[r2SCAN] Pb2NdAl3O8 (Pn-3m): volume = 15.5 Å³ per atom; vs expt.: volume = 15.38 Å³/atom (diffraction)
[r2SCAN] Co2Rh5Pt5 (C2/m): elastic constant (C11) = 362 GPa, elastic constant (C12) = 200 GPa, elastic constant (C13) = 194 GPa, elastic constant (C22) = 344 GPa, elastic constant (C23) = 181 GPa, elastic constant (C33) = 349 GPa
[r2SCAN] Ni2Ir (Immm): unscreened plasma energy of free electrons = 5.49 eV, least unscreened plasma energy over polarisations = 4.59 eV, plasmonic quality −ε1/ε2 at 633 nm = 0.51, sunlight absorbed by an opaque piece = 28 %, daylight through a 10 nm film = 14 %, mean interband ε2 from 800 to 2500 nm = 70
[r2SCAN] NaCaAlF6·H2O (P21/c): nearest neighbours (O–H) = 0.97 Å, nearest neighbours (H–F) = 1.71 Å, nearest neighbours (Al–F) = 1.79 Å, nearest neighbours (Ca–F) = 2.29 Å, nearest neighbours (Na–F) = 2.31 Å
[r²SCAN+rVV10] Cm2Sb (I4/mmm): volume = 29.3 Å³ per atom
[r2SCAN] LaAcCu2Ge2 (P-3m1): nearest neighbours (Cu–Ge) = 2.51 Å, nearest neighbours (La–Cu) = 3.22 Å, nearest neighbours (Ac–Ge) = 3.33 Å
[r2SCAN] YIr6B5 (C2/m): absorption of a small sphere in water (400 to 700 nm) = 13 μm²/μm³, absorption of a small sphere in water (700 to 1350 nm) = 4.1 μm²/μm³
[r²SCAN+U] CeGa3(BO3)4 (R32): distance to the next valence band of its spin = 2.33 eV, distance to the valence top of the other spin = 2.36 eV
[r²SCAN+U] RaCuFeF7 (C2): electron mass (along b) = 26 m_e, electron mass (along c) = 30 m_e
[r2SCAN] phase Pi (Al3Si2O7(OH)3): electrons per atom (filled shells, Al 3p) = 0.7, band centre from the valence band top (filled shells, Al 3p) = -4.04 eV, electrons per atom (filled shells, H 1s) = 0.3, band centre from the valence band top (filled shells, H 1s) = -6.38 eV, electrons per atom (filled shells, Si 3p) = 0.9, band centre from the valence band top (filled shells, Si 3p) = -4.41 eV
[r²SCAN+rVV10 shifted to the HSE06 gap] ZrH2Cl6 (C2/c): refractive index at long wavelengths = 1.79, electronic permittivity = 3.21, refractive index at 589 nm = 1.83, birefringence at long wavelengths = 0.068, birefringence at 589 nm = 0.075, Abbe number = 28
[r2SCAN] V4GaC2Sb (P-6m2): field gradient Vzz (Sb) = -25.0 ×10²¹ V/m², field gradient's asymmetry (Sb) = 0.00, quadrupole coupling size (Sb) = 328 MHz, highest NQR line (Sb) = 98.4 MHz
[HSE06] Ba2YCu5S6 (C2/m): calculated band gap = 1.83 eV
[r²SCAN+rVV10] CsCdInI4 (P21/m): calculated least direct gap = 2.74 eV, calculated band gap with spin-orbit coupling = 2.65 eV
[r2SCAN] Mg2Fe3Ge (P63/mmc): electrons per atom (filled shells, Fe 3d) = 6.8, band centre from the Fermi level (filled shells, Fe 3d) = -2.49 eV, electrons per atom (filled shells, Ge 4s) = 1.6, band centre from the Fermi level (filled shells, Ge 4s) = -9.21 eV, electrons per atom (filled shells, Ge 4p) = 3.7, band centre from the Fermi level (filled shells, Ge 4p) = -3.69 eV
[r2SCAN] KC8 (Fddd) (remark: metallic, and in good metals electrons carry most of the heat): electronic thermal conductivity by Wiedemann Franz at 300 K = 70 W/(m K), bulk over shear modulus = 1.41, longitudinal sound speed = 10.4 km/s, transverse sound speed = 6.28 km/s, mean sound speed = 6.95 km/s, Debye temperature = 890 K, minimum lattice thermal conductivity = 2.4 W/(m K); vs expt.: Debye temperature = 234.8 K (calorimetric, from low-temperature T^3 term, low-temperature specific heat)